First-principles data

r2SCAN predicts that NpGa$_{2}$ [Fd-3m, no. 227] has a V/N of 20.0 Å³ per atom.

PBEsol gives Cs$_{2}$Na$_{2}$HfSe$_{4}$ [C222, no. 21] a V/N of 36.3 Å³ per atom.

LDA predicts that rock-salt CdS has a V/N of 19.1 Å³ per atom. In experiments on CdS (F-43m), the volume is 24.81 Å³/atom (diffraction).

PBEsol predicts that Zn$_{3}$V$_{2}$O$_{8}$ [R-3m, no. 166] (-1% equibiaxial strain in (0001)) has a V/N of 10.9 Å³ per atom.

r2SCAN predicts that K2Pt4SeS5 [Cm] has a V/N of 23.6 Å³ per atom.

PBEsol predicts that Ti$_{3}$Co$_{5}$ [Cmmm, no. 65] (+1% axial strain in the [001] direction) has a V/N of 11.8 Å³ per atom.

r2SCAN gives Na$_{8}$SF$_{6}$ [R-3, no. 148] a V/N of 15.3 Å³ per atom.

PBEsol gives Cr2B3 [Cmcm] (+0.5% uniaxial strain along [010]) a V/N of 7.7 Å³ per atom. Experimentally, unstrained Cr2B3 (Cmcm) has a volume of 8.10 Å³/atom (diffraction).

HSE06+D3 predicts that CTe$_{2}$ [P4$_{2}$/mnm, no. 136] has a V/N of 40.3 Å³ per atom.

HSE06 predicts that Fe$_{3}$SiO [Cmcm, no. 63] has a V/N of 11.8 Å³ per atom.

HSE06 gives AgLi2IrH6 [P-3m1] a V/N of 10.8 Å³ per atom.

vdW-DF-cx gives RuGa$_{2}$ [P4/mmm, no. 123] a V/N of 16.7 Å³ per atom.

PBEsol predicts that MoAu5 [Cmmm] (remark: not the ground state) has a V/N of 16.9 Å³ per atom.

MACE-MPA-0 (machine-learned potential) predicts that MnFe$_{5}$Ni [R3m, no. 160] has a V/N of 11.4 Å³ per atom.

PBEsol gives Sn$_{3}$GeTe$_{4}$ [Cmmm, no. 65] a V/N of 29.5 Å³ per atom.

MACE-MPA-0 (machine-learned potential) gives Zr2SnC MAX phase [P63/mmc] a V/N of 17.9 Å³ per atom.

GFN1-xTB (tight binding) predicts that GeSi$_{3}$C$_{3}$Sn [P3m1, no. 156] has a V/N of 14.1 Å³ per atom.

PBEsol predicts that In$_{3}$Ag$_{2}$Co$_{2}$Sb$_{3}$ [P3m1, no. 156] has a V/N of 20.7 Å³ per atom.

PBEsol predicts that RhAlCu$_{2}$ [Pmm2, no. 25] (-1% equibiaxial strain in (001)) has a V/N of 12.6 Å³ per atom.

PBEsol gives Mn4Be3S6Se [R3m] a V/N of 17.9 Å³ per atom.

r2SCAN+rVV10 predicts that C$_{6}$H$_{14}$N$_{8}$NiO$_{2}$ [P2$_{1}$/c, no. 14] (pressurized to 4 GPa) has a V/N of 7.4 Å³ per atom. Experimentally, C6H14N8NiO2 (P21/c) at ambient pressure has a volume of 8.97 Å³/atom (100 K, diffraction).

r2SCAN+SOC predicts that Cs$_{2}$UO$_{2}$Cl$_{4}$ [C2/m, no. 12] has a V/N of 29.6 Å³ per atom. Measurements on it find a volume of 28.39 Å³/atom (20 K, diffraction).

MACE-MPA-0+D3(BJ) (machine-learned potential) gives BiAsOS2 [P4/nmm] a V/N of 18.8 Å³ per atom.

r2SCAN gives W$_{2}$Co$_{2}$NiRh [C2, no. 5] (-0.8% equibiaxial strain in (001)) a V/N of 12.5 Å³ per atom.

PBEsol predicts that Zn$_{3}$Mn$_{3}$Se$_{2}$Te$_{4}$ [P3m1, no. 156] has a V/N of 27.0 Å³ per atom.

PBEsol predicts that Ga$_{2}$AlBN$_{4}$ [Pm, no. 6] has a V/N of 9.7 Å³ per atom.

PBEsol predicts that Cr8Ir [I4/mmm] (-3% uniaxial strain along [001]) has a V/N of 11.4 Å³ per atom.

r2SCAN predicts that Co$_{5}$In$_{2}$Ni [R3m, no. 160] (+1% equibiaxial strain in (10-10)) has a V/N of 13.7 Å³ per atom.

MACE-MPA-0 (machine-learned potential) gives Au$_{8}$In$_{2}$Bi [P-1, no. 2] (remark: doubtful) a V/N of 20.9 Å³ per atom.

r2SCAN+D3(BJ) predicts that HfTiVTe$_{6}$ [P3m1, no. 156] has a V/N of 27.6 Å³ per atom.

MACE-MPA-0 (machine-learned potential) predicts that GdSiO [R-3m, no. 166] has a V/N of 17.8 Å³ per atom.

MACE-MPA-0 (machine-learned potential) predicts that CaLaPd2Pb2 [P-3m1] has a V/N of 25.0 Å³ per atom.